Computed values

Q: What does r2SCAN give for L12 AuAg3 (Pm-3m)?
A: The volume is 17 Å³ per atom.

Q: What does PET-MAD-S 1.6+D3(BJ) (machine-learned potential) give for seifertite (SiO2) (Pbcn) (at 8 GPa)?
A: The volume is 7 Å³ per atom.
As measured, SiO2 (P3221) at ambient pressure has a volume of 12.56 Å³/atom (diffraction).

Task: estimate the r²SCAN+SOC result for CaPb2 (P6_3/mmc) (-2% biaxial strain in the (0001) plane).
Answer: volume 32 Å³ per atom

Task: estimate the PET-OMAD-S (machine-learned potential) result for ordered Ge2.5Sn0.5N4 (Pm).
Answer: volume 13 Å³ per atom

Q: What does rigid-ion Morse (force field) give for CaSrZrSnO6 (F-43m)?
A: The volume is 14 Å³ per atom.

Task: estimate the MACE-MPA-0 (machine-learned potential) result for ZnSnO2 (P4/nmm).
Answer: volume 17 Å³ per atom

Task: estimate the PBE result for InGaAl8As10 (Cm) (+2% biaxial strain in the (100) plane).
Answer: volume 25 Å³ per atom

Task: estimate the PBEsol result for ScNbO4 (P-4m2).
Answer: volume 10 Å³ per atom

Task: estimate the PBE result for MoAl2 (I4_1/amd) (at 6 GPa).
Answer: volume 15 Å³ per atom

Task: estimate the PBEsol result for ordered Sn0.125Si0.375Ge0.5 (R3m) (-2.4% biaxial strain in the (10-10) plane).
Answer: volume 23 Å³ per atom

Task: estimate the PBE result for LiDy3Cr2Co (Cmcm).
Answer: volume 22 Å³ per atom

Task: estimate the PET-MAD-S 1.6 (machine-learned potential) result for Ti3Co3Ge2Si (P-6) (+1% biaxial strain in the (0001) plane).
Answer: volume 13 Å³ per atom

Q: What does PBE give for Pd3Au3In2 (R-3m)?
A: The volume is 18 Å³ per atom.

Q: What does LDA give for MoAsF (R3m)?
A: The volume is 15 Å³ per atom.

Task: estimate the rigid-ion Morse (force field) result for Al2O3 (R3m) (+0.75% biaxial strain in the (0001) plane).
Answer: volume 9 Å³ per atom
Experiment gives unstrained Al2O3 (R-3c) a volume of 8.47 Å³/atom (diffraction).

Q: What does SevenNet-l3i5 (machine-learned potential) give for WSiC2 (Pm)?
A: The volume is 12 Å³ per atom.

Task: estimate the LDA result for 4H-SnS2 (P6_3mc).
Answer: volume 22 Å³ per atom

Q: What does PBE+U give for CaMn6O8 (Fm-3m)?
A: The volume is 15 Å³ per atom.

Q: What does PET-OMat-S (machine-learned potential) give for K2AuPCl6 (Fm-3m)?
A: The volume is 26 Å³ per atom.

Q: What does PBEsol give for PtHgIn (P3m1)?
A: The volume is 22 Å³ per atom.

Task: estimate the MACE-MPA-0 (machine-learned potential) result for ordered InSb0.5As0.5 (P-4m2).
Answer: volume 33 Å³ per atom

Q: What does PBE+D3(BJ) give for ordered VS1.5Se0.5 (P-3m1)?
A: The volume is 17 Å³ per atom.

Q: What does PBEsol give for ZnCdSi2O6 (R3) (at 10 GPa)?
A: The volume is 9 Å³ per atom.

Task: estimate the SevenNet-l3i5 (machine-learned potential) result for Zr3N2 (R-3c).
Answer: volume 15 Å³ per atom

Task: estimate the r2SCAN result for Cu2NiSn (F-43m) (at 10 GPa).
Answer: volume 13 Å³ per atom
Experiment gives Cu2NiSn (Fm-3m) at ambient pressure a volume of 13.26 Å³/atom (diffraction).

Q: What does PBE+D3 give for gamma-GaSe (R3m) (-2% biaxial strain in the (0001) plane)?
A: The volume is 25 Å³ per atom.
When unstrained GaSe (P63/mmc) is measured, the volume is 24.13 Å³/atom (diffraction).

Task: estimate the PET-MAD-S 1.6 (machine-learned potential) result for BaSrTi2O6 (Imm2).
Answer: volume 12 Å³ per atom

Q: What does PET-OMat-S (machine-learned potential) give for CaCu5-type LaCo5 (P6/mmm) (-1.2% biaxial strain in the (11-20) plane)?
A: The volume is 14 Å³ per atom.
Experiment gives unstrained LaCo5 (P6/mmm) a volume of 14.96 Å³/atom (diffraction).

Q: What does r2SCAN give for rhombohedral LaAlO3 (R-3c)?
A: The volume is 11 Å³ per atom.
In the lab, it shows a volume of 11.05 Å³/atom (diffraction).

Q: What does optB88-vdW give for bulk Janus 3R-MoSSe?
A: The volume is 20 Å³ per atom.

Task: estimate the PET-OMat-S (machine-learned potential) result for rhombohedral BiAlO3 (R3c).
Answer: volume 11 Å³ per atom

Q: What does PET-MAD-S 1.6 (machine-learned potential) give for SrCaHf2O6 (P4/mmm) (at 4 GPa)?
A: The volume is 13 Å³ per atom.